Computed values

| formula | space group | case | method | remark | result | lab value |
|---|---|---|---|---|---|---|
| Ag<sub>3</sub>PO<sub>4</sub> | C2/c | - | LDA | - | CBM effective mass 0.60 mₑ | - |
| AgBiS<sub>2</sub> | R-3m | - | MACE-MPA-0 (machine-learned potential) | without LO-TO splitting | ω<sub>max</sub>(Γ) 241 cm⁻¹ | - |
| MgCo6Ge3Si3 | P-6m2 | -2.4% biaxial strain in the (0001) plane | PET-OMat-S (machine-learned potential) | - | E(ε) − E(0) 15.98 meV per atom; mean in-plane stress σ<sub>∥</sub> (positive = tensile) -9.039 GPa | - |
| LiNbO3-type ZnSnO<sub>3</sub> | - | - | HSE06@PBE | - | calculated electronic band gap 3.06 eV | band gap = 3.4 eV |
| GeSb<sub>2</sub>S<sub>2</sub>Te<sub>2</sub> | Cm | P = 1 GPa | PET-OMat-S (machine-learned potential) | - | average volume per atom 29.2 Å³/atom | - |
| CdZn<sub>2</sub>S<sub>3</sub> | I-4m2 | -2% equibiaxial strain in (001) | Stillinger-Weber (force field) | - | E(ε) − E(0) 6.142 meV per atom; mean in-plane stress σ<sub>∥</sub> (positive = tensile) -2.231 GPa | - |
| ReMoO<sub>6</sub> | Cmmm | +1.5% equibiaxial strain in (100) | PBE | - | average volume per atom 15.4 Å³/atom | - |
| HfZrTiN3 | I4mm | +1.5% biaxial strain in the (100) plane | PBE | - | calculated electronic band gap 0.00 eV | - |
| InAs | P4/mmm | - | PBE+D3 | - | average volume per atom 23.9 Å³/atom | InAs (F-43m): volume = 27.79 Å³/atom (diffraction) |
| trigonal CdCl6PbSn | #149 | - | PET-OMat-S (machine-learned potential) | - | enthalpy of formation -1.23 eV atom⁻¹ | - |
| rock-salt AgCl | Fm-3m | -1% equibiaxial strain in (001) | GW (G0W0@LDA) | - | calculated electronic band gap 2.29 eV | unstrained AgCl (Fm-3m): band gap = 3.2 eV (indirect) |
| TaMoRu3Co3 | P4mm | - | PBEsol | - | average volume per atom 12.8 Å³/atom | - |